Simulation summary

formula; symmetry; case; method; result; observed
B2 CuPd; Pm-3m; -; GGA-PBEsol; "direction-averaged Drude plasma frequency 5.977 eV; direction-averaged ρλ 8.620 10⁻¹⁶ Ω m²; Poisson's ratio (Hill) 0.368"; -
BN; Fmm2; 1 GPa; GFN1-xTB (tight binding); V/N 8.7 A^3/atom; BN (F-43m) at ambient pressure: volume 5.91 Å³/atom (diffraction)
AgInO2; P63/mmc; on the lattice of AgGaO2; GGA-PBEsol; "average nearest-neighbor distance 1.980 Å; average In-site bond length (6 nearest neighbors) 2.065 Å"; -
rock-salt BaTe; Fm-3m; -2% biaxial strain in the (001) plane; WC; m_h* (harmonic average over directions) 0.333 m0; -
Na2Te; Fm-3m; +0.8% uniaxial strain along [110]; HSE06@PBE; calculated band-gap energy 2.82 eV; -
TaNb2; I4/mmm; on the lattice of TaMo2; GGA-PBEsol; "direction-averaged ρλ 4.029 10⁻¹⁶ Ω m²; basal-plane ρλ 3.798 10⁻¹⁶ Ω m²; ρ × λ parallel to the c axis 4.585 10⁻¹⁶ Ω m²; Poisson's ratio (Hill) 0.398; longitudinal sound velocity v_l (polycrystalline) 5.192 km/s; transverse acoustic velocity v_T in polycrystalline form 2.141 km/s"; -
perovskite KMgF₃; -; +1.6% isotropic strain within the (001) plane; GGA-PBEsol; "min. optical phonon freq. at Γ (imag. as negative) 131.9 cm^-1; average lattice thermal conductivity at room temperature 5.197 W m-1 K-1; in-plane (⊥ c) lattice thermal conductivity at room temperature 4.823 W m-1 K-1; lattice thermal conductivity parallel to c (300 K) 5.945 W m-1 K-1; κ_l,avg (300 K, no isotope scattering) 5.243 W m-1 K-1"; unstrained KMgF3 (Pm-3m): thermal conductivity 10 W/(m K) (295 K)
Na₂Zn; I4/mcm; constrained to the Na₂Au lattice; GGA-PBEsol; room-temperature resistivity 11.5 μΩ cm; -